Computed values

DFT-HSE06 predicts that BiInS₃ (Pnma, #62) has a calculated Eg^dir of 1.69 eV and a calculated band gap with SOC of 1.38 eV. Experimentally, BiInS3 (Pnma) has a band gap of 1.3 eV (film, 500 nm, optical absorption).

HSE06+D3 gives Hg3Ga2Sn6I14Br2Cl8 (P-1) a magnetization M of 0.00 μ_B/atom.

DFT-r2SCAN gives TaIr (P4/mmm, #123) a cell volume per atom of 15.8 Å³/atom. In experiments on TaIr (Pmma), the volume is 15.47 Å³/atom (diffraction).

r2SCAN+rVV10 predicts that BiScSnO₆ (P4₂nm, #102) has an enthalpy of formation of -2.12 eV per atom.